First-principles data

BaIn2Se4 in I422 / DFT-HSE06 / calculated energy band gap: 2.9 eV; vs measured: BaIn2Se4 (Fddd): band gap 2.62 eV (single crystal, 11 K, optical energy gap)
C10H8O2 in P-1 / DFT-HSE06 / calculated energy band gap: 3.8 eV
Tl2BeSnS4 in No. 82 / DFT-HSE06 / calculated energy band gap: 2.5 eV
Ge5F12 in No. 14 / DFT-HSE06 / calculated energy band gap: 5.8 eV